Calculated properties

HfSn2 (space group I4/mmm) / PBEsol / energy of formation -0.25 eV/atom
Ba2CoSn (space group R3m) / LDA (remark: doubtful) / energy of formation -0.18 eV/atom
Al3Si (space group Pm-3m) / HSE06 (remark: doubtful: it includes the strain energy of another functional's geometry) / energy of formation 0.14 eV/atom
MgSb2O6 (space group C2/m) / PBEsol / energy of formation -1.62 eV/atom; vs lab value: MgSb2O6 (P42/mnm): formation enthalpy -1733 kJ/mol, or -1.996 eV per atom (at 298 K, from the Gibbs energy and entropy)
C4HfNbTa2 (space group Pmm2) / r2SCAN / energy of formation -0.85 eV/atom
GePdPt (space group F-43m) / r2SCAN / energy of formation -0.45 eV/atom
Br6Ga2Pb (space group R3) / rSCAN (remark: doubtful: it includes the strain energy of another functional's geometry) / energy of formation -1.07 eV/atom
AuMgPdY (space group F-43m) / LAK / energy of formation -0.73 eV/atom